Mn (P4132): theory against experiment

### Lattice constant a
| source | value | notes |
|---|---|---|
| measured | 6.29 Å | β-Mn, phase stable above 727 °C |
| measured | 6.289 Å | β, X-ray diffraction |
| PBEsol | 5.961 Å | calculated |

### Band gap
| source | value | notes |
|---|---|---|
| measured | 0 eV | β, metallic, no gap |
| r²SCAN | 0.00 eV | calculated |
| LDA | 0.00 eV | calculated |
| PBE | 0.00 eV | calculated |
| rSCAN | 0.00 eV | calculated |
| PBEsol | 0.00 eV | calculated |
| revPBE | 0.00 eV | calculated |

### Volume
| source | value | notes |
|---|---|---|
| measured | 12.59 Å³/atom | diffraction |
| r²SCAN | 14.28 Å³/atom | calculated |